First-principles data

Within PET-MAD-S 1.6 (machine-learned potential), B2 RuGa in Pm-3m is found to have a volume of 13.5 Å³/atom. In the lab, it shows a volume of 13.64 Å³/atom (diffraction). tetragonal GeO2 was studied in PET-OMat-S+D3(BJ) (machine-learned potential), where its volume equals 9.6 Å³/atom. As measured, GeO2 (P42/mnm) has a volume of 9.21 Å³/atom (diffraction).